PBE gives tetragonal Br1 Cl1 Tl2 (P4/mmm) a computed VBM–CBM gap of 2.06 eV.
PBE+D3 gives hexagonal Al1 In1 (P$\bar{6}$m2) a computed VBM–CBM gap of 0.00 eV.
HSE06@PBE gives triclinic Cd1 Hg5 S6 (P1) a computed VBM–CBM gap of 2.06 eV.
r2SCAN+rVV10 gives tetragonal C5 Si4 Sn1 (I$\bar{4}$m2) (-3% (100) biaxial strain) a computed VBM–CBM gap of 1.07 eV.
revTPSS gives rhombohedral Al1 Ga2 In1 S6 (R3) a computed VBM–CBM gap of 1.36 eV.
Experiment gives CdTe (P63mc) a band gap of 1.47 eV (film, UV-Vis absorption). PBE0@PBE predicts that wurtzite CdTe (P63mc) (-1% uniaxial strain along [1-100]) has a computed VBM–CBM gap of 2.21 eV.
LDA predicts that monoclinic Cl4 Hf1 (P2/c) has a computed VBM–CBM gap of 3.77 eV.
WC gives tetragonal Al2 Bi1 Lu1 O6 (P4/mmm) a computed VBM–CBM gap of 2.83 eV.